According to DFT (LDA), LuVCd (I4mm) (remark: not the ground state) has a magnetization M of 0.94 μ_B/atom.
According to r²SCAN+D4, wurtzite AlN (P63mc) (at 12 GPa) has a lowest optical phonon frequency at Γ (imaginary shown as negative) of 250.0 1/cm, a mean clamped-ion dielectric constant of 4.116, an orientationally averaged refractive index in the long-wavelength limit of 2.029 and a refractive index difference ne − no of 0.049. As measured, AlN (P63mc) at ambient pressure has an electronic permittivity of 4.6. As measured, AlN (wurtzite, P63mc) at ambient pressure has a refractive index of 2.15 (300 K, infrared).
According to PBEsol+SOC, LiRh (P-6m2) (-1% biaxial strain in the (0001) plane) has a calculated band gap of 0.00 eV. In the lab, unstrained LiRh (P-6m2) shows a band gap of 0 eV (a metal, no gap).
At the DFT-r2SCAN level, calcite-type chromium borate shows a magnetization M of 0.60 μ_B/atom.
At the PET-MAD-S 1.6+D3(BJ) (machine-learned potential) level, Ba2SnPbO6 (Fm-3m) (+1% biaxial strain in the (001) plane) shows an average volume per atom of 15.1 Å³/atom.
At the revPBE+D3(BJ) level, In2AlAs2Sb (Imm2) (+1.5% shear strain between [010] and [001]) shows a calculated band gap of 0.00 eV.
According to HSE03, BiAsSb6Se12 (Pm) (+1% biaxial strain in the (001) plane) (remark: doubtful: the gap is so narrow that the bands may be crossed or inverted) has a calculated band gap of 0.03 eV.
According to DFT-PBEsol, barium zirconium sulfide (P63/mmc) has an average volume per atom of 24.3 Å³/atom.